Computed values

alpha-chromium
functional: CHGNet 0.3.0 (machine-learned potential)
V/N: 11.7 Å^3/atom
measured: volume 11.99 Å³/atom (diffraction)

rhombohedral ordered Hg0.5Zn0.5S0.5Se0.5 [#160]
functional: DFT-PBEsol
V/N: 23.9 Å^3/atom